Simulation summary

When TiZrSr<sub>2</sub>O<sub>6</sub> [I4/m] is calculated with PBE+U, the computed minimum direct energy gap is 2.958 eV.
When boron at the carbon position in AlTi<sub>2</sub>C MAX phase [P6<sub>3</sub>/mmc] (site fraction 1/8) is calculated with rSCAN, the near-Fermi-level density of states (DOS, window half-width ≈ 0.4 eV) is 0.374 states/eV per atom.
We ran GGA-PBE on SnAu<sub>3</sub>Li<sub>2</sub>(010) [C2/m] (8.4 Å slab) and found that its computed band gap E<sub>g</sub> is 0.00 eV.
We ran MACE-MPA-0+D3(BJ) (machine-learned potential) on W2MoSi6 [C222] and found that its V/N is 13.1 Å³/atom.
We ran HSE on the (010) surface of MgZn2O3 [Imm2] (14.7 Å film) and found that its E<sub>vac</sub> − E<sub>VBM</sub> is 7.11 eV.
When a film, in (11-20) orientation, of ZnMgSe<sub>2</sub> (~8 Å thick ({110} of the parent cubic lattice), outermost Se replaced by O) is calculated with PBE+D3, the E<sub>vac</sub> − E<sub>VBM</sub> is 5.42 eV.
When Al<sub>2</sub>Ga<sub>2</sub>As<sub>3</sub>Sb [R3m] is calculated with GGA-PBE, the V/N is 25.3 Å³/atom.
When CuAl2-type Sn<sub>2</sub>Fe(101) (4.1 Å slab) is calculated with r²SCAN (remark: not the ground state), the electron work function is 4.31 eV.
We ran MEAM (force field) on Fe<sub>2</sub>Mn(001) [Fmmm] (6.0 Å slab) and found that its surface formation energy is 2.31 J/m2.
We ran r²SCAN on Pt<sub>3</sub>Ti<sub>3</sub>GeSi<sub>2</sub> [P-62m] and found that its computed band gap E<sub>g</sub> is 0.00 eV.
We ran GGA-PBEsol on Si<sub>2</sub>CGe [Pmn2<sub>1</sub>] and found that its V/N is 14.7 Å³/atom.
When Nb4C3 [Fmmm] is calculated with DFT-LDA, the near-Fermi-level density of states (DOS, window half-width ≈ 0.4 eV) is 0.430 states/eV per atom.
We ran PBE+D3(BJ) on an atomically thin sheet of HfTe<sub>5</sub> [Cmcm] (1L nanosheet) and found that its electron work function is 4.34 eV.
We ran PBE+D3(BJ) on WCu<sub>2</sub>S<sub>2</sub>Se<sub>2</sub> [P2] and found that its bulk modulus B<sub>0</sub> is 29 GPa.
When SnCu<sub>3</sub>(0001) [P6<sub>3</sub>/mmc] (6.3 Å slab) is calculated with r²SCAN (remark: doubtful: the k-mesh, or the interpolation on it, may be too coarse), the near-Fermi-level density of states (DOS, window half-width ≈ 0.2 eV) is 0.396 states/eV per atom.
We ran GGA-PBEsol on cubic spinel In<sub>2</sub>CdO<sub>4</sub> and found that its V/N is 13.9 Å³/atom. In the lab, In2CdO4 (Fd-3m) shows a volume of 13.75 Å³/atom (diffraction).
When TaWS2Se2 [P3m1] is calculated with rev-vdW-DF2, the near-Fermi-level density of states (DOS, window half-width ≈ 0.4 eV) is 0.371 states/eV per atom.
When BiTaNbGe2Sb [Imm2] is calculated with PET-OMat-S (machine-learned potential), the bulk modulus B<sub>0</sub> is 118 GPa.
When potassium at the silver position in rock salt AgCl (site fraction 1/16) is calculated with GGA-PBEsol (remark: doubtful), the substitution energy E<sub>sub</sub> is -2.86 eV.
When AuHf<sub>2</sub>(001) [I4/mmm] (17.6 Å slab) is calculated with GGA-PBE, the near-Fermi-level density of states (DOS, window half-width ≈ 0.2 eV) is 1.122 states/eV per atom.
We ran GGA-PBEsol on Cd<sub>2</sub>CaAs<sub>2</sub>(11-20) [P-3m1] (6.6 Å slab) and found that its surface formation energy is 0.76 J/m2.
When the (11-20) surface of CdCuSe2 [R3m] (6.0 Å film) is calculated with GGA-PBE, the electron work function is 5.47 eV.
We ran GGA-PBEsol on chromium at the platinum position in PtCs<sub>2</sub>H<sub>6</sub> [Fm-3m] (site fraction 1/4) and found that its substitution energy E<sub>sub</sub> is 4.67 eV.
When bismuth at the selenium position (next to 4 Zn) in Zn<sub>3</sub>Cd<sub>2</sub>Se<sub>3</sub>Te<sub>2</sub> [Cm] (site fraction 1/9) is calculated with HSE (remark: doubtful), the total spin magnetic moment of the cell is 0.999 Bohr magnetons.